Within HSE06, a (010) slab of In₂Al₂PSb₃ (Cm) (6.6-Å-thick slab) is found to have a computed smallest direct gap of 0.903 eV.
HfSn₂SiO₈ (Immm) was studied in r2SCAN, where its computed smallest direct gap equals 2.869 eV.
Within HISS+SOC, the (100) surface of NaCa3Bi2H (Immm) (9.2 Å film) is found to have a computed smallest direct gap of 0.345 eV.
A sheet of BiSbSe2Te (P21/m) (2 layers) was studied in HISS+SOC, where its computed smallest direct gap equals 0.728 eV. Measurements on bulk BiSbSe2Te (alloy, R-3m) find a band gap of 0.26 eV (5 K, onset of infrared transmittance).
rutile magnesium fluoride was studied in LDA, where its computed smallest direct gap equals 6.725 eV. In the lab, it shows a band gap of 12.2 eV.
A (112̄0) slab of SrGeTeO₆ (P312) (5.1-Å-thick slab) was studied in HSE12s, where its computed smallest direct gap equals 4.219 eV.
A (112̄0) slab of Ca₂MgO₃ (P3̄m1) (4.9-Å-thick slab) was studied in HSE06, where its computed smallest direct gap equals 2.797 eV.
Within HSE06, the (100) surface of NaBTiO4 (I-4) (4.9 Å film) is found to have a computed smallest direct gap of 5.696 eV.
Within HSE06, Sc2Te3 (R-3) is found to have a computed smallest direct gap of 1.119 eV and a hole mass (harmonic mean over directions) of 0.223 m_e.
A (010) slab of BeGeN₂ (Pna2₁) (14.8-Å-thick slab) was studied in HSE06, where its computed smallest direct gap equals 4.027 eV. In experiments on bulk BeGeN2 (Pmc21), the band gap is 4.9 eV (powder, diffuse reflectance).
Within HISS, PbSn₂S₂Se (Cmc2₁) is found to have a computed smallest direct gap of 1.326 eV and a hole mass (harmonic mean over directions) of 0.309 m_e.
Within HSE06, SnGeTe₂ (Pmc2₁) is found to have a computed smallest direct gap of 0.853 eV.